Simulation summary

* CuCrTe2 (R-3m, #166): DFT-PBEsol DOS near EF (about ±0.4 eV) 0.253 states/eV per atom, spin polarization near EF 41.49 %, largest local spin magnetic moment μ_spin 3.031 Bohr magnetons
* Sc4RuAg2Ga (R-3m): DFT (r2SCAN) calculated density 6.279 g/cm3, mean distance to the closest neighbouring atom 2.830 Å, lattice parameter a 4.730 Å, c lattice constant 23.20 Å, Ag–neighbour distance averaged over the 14 closest atoms 3.091 Å
* RhAuCd2In2 (P4mm, #99), 1/1 superlattice: PET-MAD-S 1.6 (machine-learned potential) bulk modulus 76 GPa
* Au (Im-3m): EAM (force field) cell volume per atom 17 Å³ per atom [experiment: Au (Fm-3m): volume 16.88 Å³/atom (293 K, diffraction)]
* Co4Rh (I4/m, #87): MS-B86bl DOS near EF (about ±0.4 eV) 0.810 states/eV per atom, spin polarization near EF -53.89 %, largest local spin magnetic moment μ_spin 1.909 Bohr magnetons
* IrGe (Pnma, #62): AM05 (remark: doubtful: it includes the strain energy of another functional's geometry) E_f -0.3 eV/atom [experiment: formation enthalpy -66.2 kJ/mol (by direct synthesis calorimetry)]
* Cr3Si-type Nb3Pt: DFT-PBEsol E_f -0.4 eV/atom
* Ti2CuAl2 (I4mm, #107): DFT-PBEsol calculated bandgap 0.0 eV
* VCoSi (P6_3/mmc, #194): DFT (r2SCAN) DOS near EF (about ±0.4 eV) 0.963 states/eV per atom
* BaNiSn (C2/m, #12): OFR2 calculated bandgap 0.0 eV
* Cu2C2N2SeS (Pm, #6), 1/1 superlattice: PBEsol+D3(BJ) electron effective mass m* 0.51 m₀
* NaCuMnTe2 (P3m1): DFT (LDA) largest local spin magnetic moment μ_spin 4.044 Bohr magnetons
* Co4Fe2AlGa (Pmmn, #59), 2/2 superlattice: DFT-PBEsol DOS near EF (about ±0.4 eV) 0.498 states/eV per atom, spin polarization near EF -12.66 %, largest local spin magnetic moment μ_spin 2.717 Bohr magnetons, MAE (positive for easy axis) 0.001 meV per atom, uniaxial magnetocrystalline anisotropy constant Ku (positive for easy axis) 0.012 MJ/m³, orbital magnetic moment of the most magnetic element 0.051 Bohr magnetons
* HfTiFe4Al2 (P4/mmm, #123), 1/1 superlattice: DFT (r2SCAN) cell volume per atom 13 Å³ per atom
* Lu2NiIrAl4 (C2/m, #12), 2/2 superlattice: DFT (r2SCAN) cell volume per atom 18 Å³ per atom
* TaNbS4 (P3m1), 2 + 2 superlattice: rVV10 bulk modulus 52 GPa
* Zr2Ti2IrCu (P4/mmm, #123), 1/1 superlattice: r²SCAN+SOC DOS near EF (about ±0.4 eV) 0.618 states/eV per atom
* RbKNb2O6 (Amm2, #38), 1/1 superlattice: DFT-PBEsol electron effective mass m* 0.51 m₀
* Sc2AlGaN4 (Pm), 1 + 1 superlattice: TASK directional harmonic mean hole mass ⟨1/mh*⟩⁻¹ 1.452 m₀
* CrFePt6 (P4/mmm, #123), 1/1 superlattice: DFT (LDA) DOS near EF (about ±0.4 eV) 1.254 states/eV per atom, spin polarization near EF 9.53 %, largest local spin magnetic moment μ_spin 3.016 Bohr magnetons, orbital magnetic moment of the most magnetic element 0.115 Bohr magnetons
* ZrSnS2Se2 (Cm, #8): r²SCAN+D3(BJ) Se–neighbour distance averaged over the 3 closest atoms 2.705 Å
* AgCuCdSnSe2S2 (C2, #5), 1/1 superlattice: revPBE0 calculated bandgap 1.5 eV
* Sc4SbAsS2 (R-3m, #166), 1/1 superlattice: MS2 (remark: doubtful: it includes the strain energy of another functional's geometry) E_f -1.6 eV/atom
* WPtRhCo (Ama2, #40), 1/1 superlattice: r²SCAN+rVV10 total magnetic moment per atom 0.4 μB/atom
* K2TaNbO6 (R3m, #160), 1/1 superlattice: DFT-PBEsol cell volume per atom 13 Å³ per atom
* Lu2BiO2 (I4/mmm, #139): DFT (r2SCAN) extinction coefficient κ (λ = 589 nm) 0.362, RI at 193 nm 1.383, extinction coefficient κ (λ = 193 nm) 1.732
* SrCaMg4In2O2 (P4/mmm), 2 + 2 superlattice: DFT-PBEsol E_f -1.1 eV/atom
* Ca2In2S5, 2D sheet, bilayer, 0° twist, S atop In: r²SCAN+D3(BJ) ionization potential 5.9 eV
* NbSeS (C2/m, #12): HSE06+D3(BJ) cell volume per atom 19 Å³ per atom
* Co2GaGe (Fm-3m, #225): hybrid DFT (HSE06) DOS near EF (about ±0.4 eV) 0.250 states/eV per atom, spin polarization near EF -8.09 %, largest local spin magnetic moment μ_spin 1.050 Bohr magnetons
* NbNi (P4/mmm, #123): WC cell volume per atom 14 Å³ per atom
* HfSnTe4 (P3m1, #156), 1/1 superlattice: DFT-PBEsol DOS near EF (about ±0.4 eV) 0.410 states/eV per atom